[MACE-MPA-0 (machine-learned potential)] VAlNAs [P3m1] (remark: doubtful: it relaxed to a cell whose proportions differ from the given one's by over 8%): bulk modulus B = 104 GPa
[SevenNet-0 (machine-learned potential)] CaZnO2 [I4_1/amd]: bulk modulus B = 119 GPa
[DFT (PBEsol)] 3R-silver indium oxide, (0001)-plane biaxial strain: +0.5%: bulk modulus B = 122 GPa
[PET-OMat-S (machine-learned potential)] Li2CuSn [F-43m]: bulk modulus B = 54 GPa
[r2SCAN meta-GGA] beta-brass (ZnCu) [Pm-3m]: bulk modulus B = 135 GPa; vs measured: bulk modulus = 116.2 GPa (298 K, adiabatic)
[DFT (PBEsol)] SrAl2Ga2 [P-3m1]: bulk modulus B = 48 GPa
[DFT (PBEsol)] 4H-germanium, initial space group P63/mmc: bulk modulus B = 66 GPa; vs measured: Ge (phase not stated): bulk modulus = 76.5 GPa (single crystal, 77.2 K, from single-crystal elastic constants)
[DFT (PBEsol)] rock-salt CsBr [Fm-3m]: bulk modulus B = 13 GPa; vs measured: CsBr (Pm-3m): bulk modulus = 15.8 GPa
[DFT (PBEsol)] LiAsCl6 [R-3]: bulk modulus B = 17 GPa
[PET-OMAD-S (machine-learned potential)] B1 hafnium carbide, at 12 GPa: bulk modulus B = 276 GPa; vs measured: HfC (Fm-3m) at ambient pressure: bulk modulus = 241 GPa (298 K)
[PET-OMAD-S (machine-learned potential)] Al3PSb2 [P3m1]: bulk modulus B = 59 GPa
[DFT (PBE)] fluorite-type copper dialuminide: bulk modulus B = 97 GPa; vs measured: CuAl2 (I4/mcm): bulk modulus = 117 GPa (powder, equation of state fit)